Calculations on DyLaGe [No. 139] with r²SCAN yield a bulk modulus B of 58 GPa. Calculations on SnBe$_7$Zn$_{24}$Te$_{32}$ [No. 215] with HSEsol yield a cell volume per atom of 27 Å^3/atom. With r²SCAN, we obtain for PrAlO3 [I4/mcm] a cell volume per atom of 11 Å^3/atom. Experimentally, PrAlO3 (R-3c) has a volume of 10.78 Å³/atom (diffraction). Calculations on Pb$_2$Zr$_4$Sc$_2$C$_5$ [No. 164] with r²SCAN yield a theoretical density of 7.35 g/cm³, a cohesive energy of the solid of 6.38 eV per atom and a D(E$_F$) of 0.295 per eV per atom. Calculations on W$_2$BiLaO$_9$ [No. 15] with HSE yield a theoretical band gap E$_g$ of 5.2 eV. With r²SCAN+U, we obtain for Co$_2$SrO$_4$ [No. 11] a magnetic moment of 0.0 μB/atom. Calculations on Al2TeSe2 [Cc] with HSE yield a theoretical band gap E$_g$ of 1.9 eV. With r²SCAN, we obtain for Nb$_4$Hf$_3$Sr$_2$Ba$_2$O$_{15}$ [No. 14] a magnetic moment of 0.0 μB/atom.